rev-vdW-DF2 predicts that a freestanding sheet of GaS (biaxially strained in plane by +3%) (remark: doubtful: the cell isn't fully relaxed) has a theoretical smallest direct gap of 1.669 eV.
DFT-LDA predicts that HfPtS₂Se₂ (Pm, #6) (sheared by +4.5% between the [010] and [100] axes) has a theoretical smallest direct gap of 0.602 eV.
GLLB-SC gives GaAlO3 (R-3) a theoretical smallest direct gap of 6.774 eV. In experiments on GaAlO3 (alloy, R-3c), the band gap is 6.45 eV (film, XPS energy-loss onset).
HSE06@PBE predicts that AlInP₂ (P4̄m2, #115) has a theoretical smallest direct gap of 2.530 eV. When In0.5Al0.5P (zincblende random alloy, F-43m) is measured, the smallest direct gap is 2.6 eV (film, low-temperature optical absorption).
GGA-PBEsol predicts that Ge₃Si (P4̄m2, #115) has a theoretical smallest direct gap of 0.567 eV.
PBE0@PBE gives Li₂NbO₆P (R3, #146) a theoretical smallest direct gap of 5.957 eV.
GGA-PBE gives CaHfO₆PbSr (F4̄3m, #216) a theoretical smallest direct gap of 2.652 eV.
DFT-LDA gives CdGeSb2Se5 (P3m1) (-0.5% biaxial strain in the (0001) plane) a theoretical smallest direct gap of 0.178 eV.
PBE0 gives Cu₂LiNaSe₂ (Immm, #71) a theoretical smallest direct gap of 2.587 eV.
GW (G0W0 from PBE) predicts that Hf₂O₆PbSr (P4mm, #99) has a theoretical smallest direct gap of 4.208 eV.
HSE gives Al₄AsSb₃ (P4̄3m, #215) a theoretical smallest direct gap of 1.575 eV.
GW (G0W0 from PBE) gives AsLi₃ (P6₃/mmc, #194) a theoretical smallest direct gap of 2.632 eV.
r²SCAN predicts that Sn2SeTe (Pmn21) has a theoretical smallest direct gap of 0.967 eV.
PBE0@PBE gives fluorite CdF₂ (in the CaF₂ lattice) a theoretical smallest direct gap of 6.401 eV. Measurements on unstrained CdF2 (Fm-3m) find a smallest direct gap of 8.7 eV.
HSE06@PBE gives AlGa₇P₈ (P4̄m2, #115) (+2.4% biaxial strain parallel to (001), zero out-of-plane strain) a theoretical smallest direct gap of 2.097 eV.
GW (G0W0 from PBE) gives cubic SZn (+2.4% equibiaxial strain in (001)) a theoretical smallest direct gap of 3.129 eV. Experimentally, unstrained SZn (sphalerite, F-43m) has a band gap of 3.54 eV (298 K).